DFT results

In experiments on ScN (Fm-3m), the static permittivity is 29.5 (film, spectroscopic ellipsometry). We ran GGA-PBE on layered hexagonal ScN (remark: doubtful) and found that its static ε<sub>r</sub> is 35.
When delafossite YCuO2 in R-3m is calculated with GGA-PBEsol, the static ε<sub>r</sub> is 11.